{"compound": "Ti3MoRh2", "space_group": "P4/mmm, tetragonal", "system": "cell parameters taken from Ti3MoCu2", "method": "r2SCAN+rVV10", "calculated band gap [eV]": 0.0}
{"compound": "Cd4S2SeTe", "space_group": "R3m", "system": "+1.5% uniaxial strain along [1-100], other dimensions held", "method": "PBEsol", "energy relative to the unstrained structure [meV atom⁻¹]": 1.461, "longitudinal stress in uniaxial tension (+) or compression (−) [GPa]": 1.127}
{"compound": "ZrTiCo2Cu2In2", "space_group": "P-4m2, tetragonal", "method": "PET-MAD-S 1.6 (machine-learned potential)", "mean atomic volume [A^3/atom]": 15}
{"compound": "skippenite (Bi2Se2Te)", "space_group": "R-3m", "system": "-1.5% biaxial strain in the (0001) plane", "method": "rVV10", "remark": "without LO-TO splitting", "ω_max(Γ) [cm⁻¹]": 163, "experimental value": "unstrained Bi2Se2Te (rhombohedral tetradymite-type, R-3m): highest zone-centre phonon = 159 cm⁻¹ (300 K, polarised micro-Raman)"}
{"compound": "CrCo2", "space_group": "Immm", "method": "PET-OMat-S (machine-learned potential)", "remark": "without LO-TO splitting", "ω_max(Γ) [cm⁻¹]": 258}
{"compound": "MgHfCoGa", "space_group": "F-43m, cubic", "method": "SevenNet-l3i5 (machine-learned potential)", "wavenumber of the lowest-lying optical phonon at the Brillouin zone centre (negative if imaginary) [cm⁻¹]": 41.90}
{"compound": "TaWRu4Pt2", "space_group": "I4/mmm, tetragonal", "method": "r2SCAN", "wavenumber of the lowest-lying optical phonon at the Brillouin zone centre (negative if imaginary) [cm⁻¹]": 34.44}
{"compound": "SrCaAl", "space_group": "P4/nmm", "method": "HSEsol", "N(E) within ~0.2 eV of E_F [states/eV per atom]": 0.635}
{"compound": "Cd2SeTe", "space_group": "R3m, rhombohedral", "system": "+2% [0001] uniaxial strain, lateral dimensions fixed", "method": "PBEsol+D3(BJ)", "remark": "doubtful: the gap is so narrow that the bands may be crossed or inverted", "calculated band gap [eV]": 0.0}
{"compound": "MgIn2GeO6", "space_group": "R3", "method": "PBEsol", "CBM effective mass [m₀]": 0.23}
{"compound": "YV2Sn2", "space_group": "I4/mmm", "system": "on the lattice of YV2Ge2", "method": "HSE06", "wavenumber of the lowest-lying optical phonon at the Brillouin zone centre (negative if imaginary) [cm⁻¹]": 81.69}
{"compound": "LaCN2I", "space_group": "P21/m, monoclinic", "method": "r2SCAN", "average high-frequency dielectric constant": 5.378, "orientationally averaged refractive index in the long-wavelength limit": 2.319}
{"compound": "Eu4PtPd", "space_group": "C2/m, monoclinic", "method": "HISS", "mean atomic volume [A^3/atom]": 39}
{"compound": "LaTiPt2Ge2", "space_group": "P-3m1", "method": "PBEsol", "remark": "doubtful", "phonon-limited basal-plane resistivity at 300 K [uOhm cm]": 55.86, "phonon-limited electrical resistivity ρ_c at 300 K [uOhm cm]": 49.31, "electron-phonon interaction constant lambda": 0.455, "conduction-electron mean free path at 300 K [nm]": 4.123}
{"compound": "Ag2ZnSiS2Te2", "space_group": "C2, monoclinic", "method": "r2SCAN", "mean atomic volume [A^3/atom]": 25}
{"compound": "In7N2P4As", "space_group": "R3m, rhombohedral", "method": "PET-OMat-S (machine-learned potential)", "modulus of rigidity (Hill average) [GPa]": 29.57, "Young's modulus (Voigt–Reuss–Hill average) [GPa]": 76.83, "single-crystal elastic constant C11 [GPa]": 104.8, "single-crystal elastic constant C12 [GPa]": 41.56, "single-crystal elastic constant C13 [GPa]": 37.90, "single-crystal elastic constant C33 [GPa]": 131.1}